When LuCu4Al8 in I4/mmm (-0.5% biaxial strain in the (001) plane) is calculated with PET-MAD-S 1.6 (machine-learned potential), the mean atomic volume is 14.6 Å3/atom.
We ran PBE+D3(BJ) on CdI2-type hafnium diselenide and found that its mean atomic volume is 24.2 Å3/atom.
We ran DFT (PBE) on trigonal W2Ru in P-3m1 and found that its lowest Γ-point phonon frequency excluding acoustic modes (imaginary reported as negative) is 89.12 cm^-1.
We ran DFT (PBE) on beta-quartz silica and found that its compression modulus is 135 GPa. Experiment gives it a bulk modulus of 54 GPa (high quartz, high-temperature phase).
When tetragonal KScNb2O6 in P4/mmm is calculated with DFT (PBEsol), the lowest Γ-point phonon frequency excluding acoustic modes (imaginary reported as negative) is -167.6 cm^-1.
We ran HSE06 hybrid DFT on rhombohedral ordered Mg0.25Cd0.5Zn0.25Se in R3m and found that its computed electronic band gap is 1.96 eV.
When rhombohedral ordered Sc0.5In0.5N in R-3m is calculated with PET-MAD-S 1.6 (machine-learned potential), the elastic modulus C44 is 106.4 GPa, the Poisson's ratio from the Hill-averaged bulk and shear moduli is 0.241, the isotropic aggregate VP is 7.457 km s⁻¹, the transverse sound velocity vt of the polycrystalline aggregate is 4.357 km s⁻¹ and the Debye temperature from elastic wave velocities is 630.2 K.
We ran DFT (PBEsol) on tetragonal spinel zinc manganite (-2.4% uniaxial strain parallel to [001]) (remark: not the ground state) and found that its lattice parameter along the a axis is 5.734 Å, its lattice parameter c is 9.069 Å, its calculated density is 5.330 g/cm³, its mean nearest-neighbour distance is 1.931 Å, its minimum distance from O to its nearest neighbors is 1.925 Å and its maximum distance from O to its first-shell neighbors is 1.966 Å. Experimentally, unstrained ZnMn2O4 (hetaerolite, I41/amd) has a = 5.75, c = 9.17 Å and a density of 5.252 g/cm³ (X-ray density).
We ran PW91 on hexagonal TiWAl in P-6m2 and found that its mean atomic volume is 16.0 Å3/atom.
When trigonal NiAgCu2 in P-3m1 is calculated with DFT (PBEsol), the lattice parameter along the a axis is 2.625 Å, the lattice parameter c is 8.417 Å, the calculated density is 9.706 g/cm³ and the mean nearest-neighbour distance is 2.508 Å.
We ran PBEsol+D3(BJ) on a freestanding sheet of Zn2PBr and found that its mean 2D Young's modulus is 57.84 N/m.
When orthorhombic YCrCo4 in Immm is calculated with DFT (PBE), the magnetic moment per atom is 1.05 μB per atom.
We ran PBE+D3(BJ) on trigonal ordered TlGaS0.5Se1.5 in P3m1 and found that its E_form is -0.32 eV per atom.
We ran DFT (PBE) on cubic barium stannate (-0.75% uniaxial strain parallel to [110]) and found that its computed minimum direct energy gap is 1.097 eV. Measurements on unstrained BaSnO3 (cubic perovskite, Pm-3m) find a smallest direct gap of 3.1 eV (single crystal, optical transmission).
We ran SCAN on hexagonal Ca2SbH in P-6m2 (under 6 GPa) and found that its electron effective mass m* is 1.04 m0.
When Fe3PtNi2 in C2/m (+3% biaxial strain in the (001) plane) is calculated with DFT (PBE), the lattice parameter along the a axis is 8.464 Å, the b-axis lattice constant is 3.751 Å, the lattice parameter c is 5.112 Å, the calculated density is 10.56 g/cm³, the mean nearest-neighbour distance is 2.516 Å and the minimum distance from Fe to its nearest neighbors is 2.497 Å.
We ran DFT (PBE) on tetragonal KRbSeBr6 in P4/nmm and found that its E_form is -1.00 eV per atom.
We ran revPBE+D3(BJ) on HgTe in F-43m and found that its Hill shear modulus is 10.77 GPa, its polycrystalline Young's modulus (Hill) is 29.71 GPa, its elastic modulus C11 is 48.43 GPa, its elastic modulus C12 is 37.42 GPa, its elastic modulus C44 is 16.83 GPa and its Poisson's ratio from the Hill-averaged bulk and shear moduli is 0.380. In experiments on it, the shear modulus is 14.7 GPa, the Young's modulus is 39.4 GPa (290 K, Hill average from single-crystal stiffnesses), the C11 is 54.8 GPa (zincblende, 290 K), the C12 is 36.6 GPa (zinc blende, 300 K), the C44 is 20.4 GPa (single crystal, 290 K) and the Poisson's ratio is 0.35 (290 K, Hill average from single-crystal stiffnesses).
When AlInN2 in P4/mmm (at 3 GPa) is calculated with DFT (PBEsol), the mean atomic volume is 10.8 Å3/atom.
When NbWO4 in Cmmm is calculated with DFT (PBE) (remark: without LO-TO splitting), the top zone-centre optical mode is 658 cm^-1.
We ran PET-OMat-S (machine-learned potential) on orthorhombic NbMo in Cmmm and found that its lowest Γ-point phonon frequency excluding acoustic modes (imaginary reported as negative) is 181.4 cm^-1.
We ran r2SCAN+D3(BJ) on orthorhombic BPS4 (boron thiophosphate) in I222 (+3.6% biaxial strain parallel to (001)) and found that its lowest Γ-point phonon frequency excluding acoustic modes (imaginary reported as negative) is 80.46 cm^-1.
We ran DFT (PBEsol) on trigonal CrNiSe2 in P-3m1 (under 5 GPa) and found that its lattice parameter along the a axis is 3.540 Å, its lattice parameter c is 5.490 Å, its calculated density is 7.486 g/cm³, its mean nearest-neighbour distance is 2.452 Å, its minimum distance from Cr to its nearest neighbors is 2.482 Å and its maximum distance from Cr to its first-shell neighbors is 2.745 Å.
When orthorhombic MnFe4Co3 in Cmm2 (+0.75% biaxial strain parallel to (001)) is calculated with MEAM (force field), the mean atomic volume is 11.6 Å3/atom.